First-principles data

We ran HSE06 hybrid DFT on ScFe2CP [Cmcm] and found that its calculated Eg is 0.0 eV.

We ran HSE06 hybrid DFT on Sr2HgF8 [Immm] and found that its calculated Eg is 0.8 eV.

We ran r2SCAN meta-GGA on Pd7Zn [Fm-3m] and found that its calculated Eg is 0.0 eV.

When RaAc2Mn2O7 [I4/mmm] is calculated with HSE06 hybrid DFT, the calculated Eg is 0.0 eV.

When CsCaI2Br [P4/mmm] is calculated with HSE06 hybrid DFT, the calculated Eg is 4.9 eV.

When beta-Si3N4 is calculated with HSE06 hybrid DFT, the calculated Eg is 5.8 eV. In experiments on Si3N4 (cubic spinel, Fd-3m), the band gap is 4.8 eV (powder, soft X-ray absorption and emission spectroscopy).

When Sr2CaAu6 [P6/mmm] is calculated with HSE06 hybrid DFT, the calculated Eg is 0.0 eV.

When La3NdO4Se3 [Amm2] is calculated with HSE06 hybrid DFT (remark: 4f levels left out), the calculated Eg is 2.3 eV.